DFT results

| crystal | symmetry | system | method | remark | result | experiment |
|---|---|---|---|---|---|---|
| HfTi3Se6S2 | - | two-dimensional crystal | r2SCAN meta-GGA | - | electron work function 5.44 eV | - |
| Tb3Ni3Bi4 | I-43d | - | GGA-PBE | - | ΔHf -0.56 eV per atom | - |
| TiPBr | P3m1 | -0.5% biaxial strain in the (0001) plane | HSE06 hybrid DFT | - | calculated direct gap Eg,dir 1.983 eV | - |
| Cd2Be2S3Se | Pmm2 | - | PET-MAD-S 1.6+D3(BJ) (machine-learned potential) | - | softest optical mode frequency at q = 0 (negative if unstable) 34.03 cm-1 | - |
| HfZr3Se8 | #12 | - | r2SCAN meta-GGA | - | Se-site bond length averaged over the 4 nearest neighbours 2.860 angstrom | - |
| MnPdNi2 | R3m | - | GGA-PBEsol | not the ground state; doubtful | total magnetic moment per atom 0.74 μB/atom | - |
| Nb2WMo | #10 | under biaxial strain of -2.4% in the (100) plane | PET-OMat-S (machine-learned potential) | - | V/N 16.8 A^3/atom | - |
| MnS2 | Fd-3m | +1.5% uniaxial strain along [111], other dimensions held | MACE-MPA-0 (machine-learned potential) | - | strain-induced change in total energy 1.197 meV atom⁻¹; longitudinal stress in uniaxial tension (+) or compression (−) 1.329 GPa | - |
| PbHgTe2 | #166 | at 2 gigapascals | GGA-PBEsol | - | V/N 29.0 A^3/atom | - |
| Al2O3 (alumina) | #160 | under biaxial strain of -1% in the (0001) plane | PBE0@PBE | - | calculated direct gap Eg,dir 6.592 eV | unstrained Al2O3 (corundum, R-3c): band gap = 9.1 eV (300 K, normal-incidence specular reflectance) |
| calcite-type AlBO3 | R-3c | +1.5% biaxial strain in the (0001) plane | GGA-PBEsol | - | V/N 8.1 A^3/atom | unstrained AlBO3 (R-3c): volume = 7.91 Å³/atom (diffraction) |
| W2MoSi6 | #12 | under biaxial strain of +0.5% in the (010) plane | r2SCAN meta-GGA | - | distance from Si to its farthest first-shell neighbor 2.640 angstrom; out-of-plane strain ε⊥ for the (010) orientation -0.234 % | - |